Simulation summary

| formula | space group | case | functional | remark | result | measured |
|---|---|---|---|---|---|---|
| HfSiC2 | Pmm2 | - | vdW-DF | - | density of states within about 0.2 eV of the Fermi level 0.371 states/eV per atom; mean Fermi velocity 5.794 10⁵ m/s | - |
| Ti2AlC MAX phase | - | -3% strain applied along the [1-100] axis | r²SCAN | - | volume 13.6 Å³ per atom | - |
| triclinic MnAu2Ag6 | No. 2 | +2% uniaxial deformation along [100], cell otherwise fixed | SevenNet-l3i5 (machine-learned potential) | - | energy relative to the unstrained cell 2.616 meV/atom; uniaxial stress, positive in tension 2.322 GPa | - |
| MnP-type iridium monosilicide | - | - | OFR2 | - | volume 14.1 Å³ per atom | volume 13.99 Å³/atom (diffraction) |
| Ga3AlBAs5 | R3m | - | r²SCANh | - | calculated smallest direct gap 0.782 eV | - |
| Ga4N2AsSb | P-4m2 | - | MS-B86bl | - | energy of formation 0.10 eV per atom | - |
| SrVAsO6 | P312 | - | r²SCAN | - | mean electron mass 1.11 electron masses | - |
| KTlBr2 | R-3m | - | GGA-PBEsol | - | lowest optical phonon at the zone centre (negative if imaginary) 44.49 cm⁻¹; mean electronic relative permittivity 3.587; long-wavelength refractive index (mean over directions) 1.894; birefringence (extraordinary less ordinary index) -0.057 | - |
| monoclinic C34H22S4 | No. 12 | - | SCC-DFTB+LJ (tight binding) | doubtful: the cell may not be fully relaxed | hole mass (harmonic mean over directions) 4.333 m_e | - |
| tetragonal ScPt5Sb | No. 123 | - | MS-PBEl | - | calculated band gap 0.00 eV | - |
| rhombohedral Ba4BiO6 | No. 167 | +2.4% (10-10) biaxial strain, out-of-plane dimension fixed | MACE-MPA-0 (machine-learned potential) | - | energy relative to the unstrained cell 11.04 meV/atom; mean in-plane stress, positive in tension 3.499 GPa | - |
| Pb2SiC | R3m | at 1.5 GPa | r²SCAN+rVV10 | - | volume 20.9 Å³ per atom | - |